Simulation summary

WC-type TaN by DFT-PBE → calculated band gap Eg 0.0 eV; vs measured: TaN (ε, hexagonal, P-62m): band gap = 0 eV (a metal, no gap)
MgBeSi2C3 (space group P63/mmc) by DFT-PBE → total magnetic moment per atom 0.0 Bohr magnetons per atom
NiAcO3 (space group Pm-3m) by DFT-r2SCAN → calculated band gap Eg 0.0 eV
yttrium beryllium fluoride (YBe₂F₇) (space group Cmmm) by DFT-PBE → formation enthalpy -3.6 eV per atom
SrCaMn2O6 (space group C2221), pH: 7 by a Pourbaix diagram (r2SCAN+U, with tabulated energies of ions and oxides) → ΔG_pbx (pH 7, 1.23 V) 0.18 eV per atom, proportion of atoms other than O and H forming aqueous or gaseous species at 1.23 V and pH 7 50 %, volume ratio of oxygen-containing solid products to the parent phase at pH 7 and 1.23 V 0.5
MgHf₄OsRh₄ intermetallic (space group R3̄m) by DFT-PBE → calculated band gap Eg 0.0 eV
rubidium copper indium chloride (Rb₂CuInCl₆) (space group R3̄m) by r2SCAN+rVV10 → total magnetic moment per atom 0.0 Bohr magnetons per atom
Zr₃Re₃Si₂B (space group P6̄2m) by DFT-r2SCAN → total magnetic moment per atom 0.0 Bohr magnetons per atom
PaCo₂Be₂ intermetallic (space group I4/mmm) by DFT-r2SCAN → total magnetic moment per atom 0.0 Bohr magnetons per atom
SrCa2SnS4 (space group Cm) by DFT-r2SCAN → volume 25 Å3/atom
YMn₂AsF₄ (space group Pmm2) by r2SCAN+U → ρ 4.03 g cm⁻³, E_hull (compound itself excluded from the hull) 313 meV/atom, electronic density of states at the Fermi level N(EF) 0.21 per eV per atom
RuBe₃ intermetallic (space group Pm3̄m) by DFT-r2SCAN → formation enthalpy -0.3 eV per atom
Mg15Ni2 (space group I4/mmm) by DFT-r2SCAN → total magnetic moment per atom 0.0 Bohr magnetons per atom
SrNiSn intermetallic (space group P2₁/c) by DFT-r2SCAN → ρ 5.89 g cm⁻³, E_hull (compound itself excluded from the hull) 40 meV/atom, atomization energy per atom 3.73 eV per atom, electronic density of states at the Fermi level N(EF) 0.32 per eV per atom
YOBr (space group P4/nmm) by r2SCAN+D4 → volume 20 Å3/atom
Sillén-type BaBiO₂Br (space group Cmcm) by DFT-HSE06 → calculated band gap Eg 4.2 eV
thallium nickel sulfide (TlNi₂S₂) (space group I4/mmm) by DFT-r2SCAN → total magnetic moment per atom 0.0 Bohr magnetons per atom
Rh2O3(II)-type Fe₂O₃ by r2SCAN+U → maximum atomic magnetic moment μ_max 3.90 μ_B, magnetization 0.00 T, lowest energy among non-FM spin configurations, referenced to FM -215 meV per magnetic atom; vs measured: Fe2O3 (hematite, R-3c): ordered moment = 4.9 μB (for Fe, bulk); Fe2O3 (maghemite (γ)): saturation magnetisation = 0.528 T
iron nickel boride (Fe₃NiB₂) (space group Fmm2) by DFT-r2SCAN → formation enthalpy -0.2 eV per atom
MnI2 (space group P63mc) by r2SCAN+U → volume 36 Å3/atom
elpasolite Cs₂KBiF₆ by DFT-r2SCAN → bulk modulus K 33 GPa
InTeI (space group P2₁/c) by DFT-HSE06 → calculated smallest valence-to-conduction band separation at the same k-point 2.41 eV
yttrium aluminum telluride (YAlTe₃) (space group R3m) by rev-vdW-DF2 → ρ 5.02 g cm⁻³, E_hull (compound itself excluded from the hull) 31 meV/atom
TiPtAs (space group P-62m) by r2SCAN+rVV10 → maximum atomic magnetic moment μ_max 0.73 μ_B, magnetization 0.00 T, absolute value of the spin polarization at EF 0.0 %, lowest energy among non-FM spin configurations, referenced to FM -11 meV per magnetic atom